Simulation summary

GGA-PBE run on Ni (Fm-3m) finished: volume per atom = 11 Å³ per atom; vs experiment: volume 10.94 Å³/atom (diffraction)
r²SCAN run on CoPd3Ni2 (Amm2, no. 38) finished: volume per atom = 13 Å³ per atom
PBEsol+D3 run on cuprite (cuprous oxide) finished: volume per atom = 12 Å³ per atom; vs experiment: volume 12.96 Å³/atom (diffraction)
SevenNet-0+D3(BJ) (machine-learned potential) run on MgMnS2 (P-4m2) finished: volume per atom = 22 Å³ per atom
SevenNet-l3i5 (machine-learned potential) run on AuReO4 (I41/a) finished: volume per atom = 15 Å³ per atom
GGA-PBE run on W2MoO9 (Cmmm, no. 65), +0.5% (001) biaxial strain finished: volume per atom = 15 Å³ per atom
GGA-PBEsol run on BaSrNBr (R3m, no. 160) finished: volume per atom = 26 Å³ per atom
DFT-LDA run on cubic aluminum phosphide, uniaxial strain ∥ [110]: +3.6% finished: volume per atom = 20 Å³ per atom
GGA-PBEsol run on TiV (Cmmm) finished: volume per atom = 15 Å³ per atom
PET-OMat-S (machine-learned potential) run on ordered ZnS0.75Se0.25 (P3m1, no. 156) finished: volume per atom = 21 Å³ per atom
PET-OMat-S (machine-learned potential) run on BaBSiH (P3m1, no. 156) finished: volume per atom = 16 Å³ per atom
MACE-MPA-0+D3(BJ) (machine-learned potential) run on ordered Ba0.5Sr0.5ZrO3 (P4/mmm, no. 123), -1.6% (110) biaxial strain finished: volume per atom = 15 Å³ per atom
PET-OMat-S (machine-learned potential) run on NbPt2Si3 (Pmc21, no. 26) finished: volume per atom = 16 Å³ per atom
rigid-ion Morse (force field) run on ordered Sn0.5Ge0.5O2 (Cmmm, no. 65), +1.5% (001) biaxial strain finished: volume per atom = 11 Å³ per atom
GGA-PBEsol run on lithium phosphate (I4/mmm, no. 139) finished: volume per atom = 8 Å³ per atom; vs experiment: Li3PO4 (Pnma): volume 9.89 Å³/atom (diffraction)
GGA-PBEsol run on RbBiTe2 (P63/mmc, no. 194) finished: volume per atom = 38 Å³ per atom